Crystal, Symmetry, Case, Method, Atomic volume [Å^3/atom], lab value
olivine-type MgAl2S4, -, +1.5% biaxial strain parallel to (010), PBEsol, 19.3, unstrained MgAl2S4 (Pnma): volume = 19.10 Å³/atom (diffraction)
Ag2 Ba1 Te4 Zr1, Cmm2, -, SevenNet-l3i5 (machine-learned potential), 35.9, -
pyrite-type ZnSe2, Pa-3, -, PET-MAD-S 1.6 (machine-learned potential), 20.8, -
B1 TiC, -, -, SCAN, 10.1, volume = 10.13 Å³/atom (diffraction)
jadeite (NaAlSi2O6), C2/c, -, r2SCAN, 10.1, "volume = 10.04 Å³/atom (232 K, diffraction)"
Hf2Zr3NbN6, P3m1, -, PBEsol, 11.4, -
Al1 La2 Lu1 O6, C2/m, uniaxial strain ∥ [010]: -2.4%, r2SCAN, 12.6, -
ordered Sc0.5Al0.5N, P4/mmm, +2% biaxial strain parallel to (001), PBE, 10.5, -
Bi3 Li2 Na1 S6, C2/m, -, MACE-MPA-0 (machine-learned potential), 22.7, -
LaBiAl2O6, I-42m, -, SevenNet-l3i5 (machine-learned potential), 11.1, -
Mo1 N1 Nb1, P3m1, -, PET-OMat-S (machine-learned potential), 13.3, -
Cu2 Ni1 Pb1, Fm-3m, -, SevenNet-l3i5 (machine-learned potential), 15.0, -
MgTi4O8, R-3m, +1% biaxial strain in the (0001) plane, PBEsol, 11.2, -
K2 O3 Pb1 Sn1, C2, -, PBEsol, 20.9, -
Fe1 Nb2 Ru1, P4/mmm, -, MACE-MPA-0 (machine-learned potential), 15.3, -
Se, P3121, +2% biaxial strain in the (0001) plane, PBE+D3(BJ), 25.2, unstrained Se (P3121): volume = 27.26 Å³/atom (diffraction)